Calculated properties

Calculations on the (100) surface of ordered CdSn0.5Si0.5P2 in I-4 (8.6 Å slab) with HISS yield an ionization energy of 5.58 eV.

Calculations on V_{S}^0 (6-fold site) in BaCdS2 (barium cadmium sulfide) in Pnma (32-site supercell) with PBEsol yield a displacement d_max of the most displaced host atom of 0.589 Å.

Calculations on As substituting for S (site 2 of 2) in Rb2Ag2GeS4 in C2/c (1 in 16) with PBEsol yield a theoretical largest eigenvalue gap in the neighborhood of the Fermi level of 1.217 eV and a theoretical E_LUMO − E_HOMO of 0.305 eV.

Calculations on Si3Ge2Sn in Cm with PET-OMat-S (machine-learned potential) yield a GH of 43.12 GPa, an E_Hill of 105.9 GPa, a ν_VRH of 0.228, an empirically estimated Vickers hardness of 6.511 GPa, a longitudinal wave speed cL in a polycrystal of 5.487 km/s and a S-wave velocity of the polycrystalline material of 3.256 km/s.

Calculations on the (110) surface of CoPt2Ni in Pmm2 (6.5 Å film) with HSEsol (remark: doubtful: the cells may be in different spin or electronic states, so their differences needn't come from the stated change) yield a DOS within ~0.2 eV of EF of 0.338 states/eV per atom, an electron spin polarization in an energy window around EF of -20.55 % and a largest local spin magnetic moment μ_spin of 2.492 μ_B.

Calculations on V_{Pb}^0 in YbCuPbSe3 (ytterbium copper lead selenide) in Cmcm (36-site supercell) with r²SCAN yield an average outward movement of the atoms coordinating the defect site of 0.052 Å and a displacement d_max of the most displaced host atom of 0.230 Å.

With r²SCAN, we obtain for Al_{Ga} in Zr5Ga2C3 (zirconium gallium carbide) in C2/m (substitution level 1/6) a cell parameter a of 5.782 Å, a unit-cell parameter b of 3.338 Å, a lattice parameter c of 17.00 Å, a mean dopant–neighbour distance over the 12 closest atoms of 3.175 Å and a relative variation of the volume per atom of 0.361 %.

Calculations on F_{C} in MAX-phase niobium gallium carbide (substitution level 1/8) with PBEsol yield a DOS within ~0.4 eV of EF of 0.413 states/eV per atom.

Calculations on La8RhGe5 (lanthanum rhodium germanide) in I-4 with BLYP yield a DOS within ~0.4 eV of EF of 0.637 states/eV per atom.

With rMS-RPBEl, we obtain for Zn17AgSe18 in R3m a theoretical largest eigenvalue gap in the neighborhood of the Fermi level of 1.464 eV and a theoretical E_LUMO − E_HOMO of 0.000 eV.

Experimentally, PbSnO3 (Fd-3m) has a volume of 15.39 Å³/atom (diffraction). Calculations on PbSnO3 (lead metastannate) in R3c with r²SCAN yield an average volume per atom of 13.7 Å^3/atom.

Calculations on Y_{W}^0 in YWN3 (yttrium tungsten nitride) in R3c (40-atom cell, μi = μi(pure element)) with HSE06 (remark: doubtful: it includes the strain energy of another functional's geometry) yield an E_form of 3.68 eV.

Calculations on S_{P} in Li2SrAg2P2 (lithium strontium silver phosphide) in R-3m (substitution level 1/8) with r²SCAN yield a DOS within ~0.4 eV of EF of 0.137 states/eV per atom.

With PBEsol, we obtain for the (110) surface of Mn3Co in P4/mmm (5.9 Å film) (remark: doubtful) a surface energy per unit area of 2.64 J/m2.

With HSE06, we obtain for Bi_{Hf} in HfZr4N4 (hafnium zirconium nitride) in I4/m (substitution level 1/4) a DOS within ~0.4 eV of EF of 0.308 states/eV per atom.

Calculations on Mo substituting for Nb (site 1 of 2) in NbS3-I in P-1 (1 in 8) with PET-MAD-S 1.6+D3(BJ) (machine-learned potential) yield a substitution energy of 1.85 eV.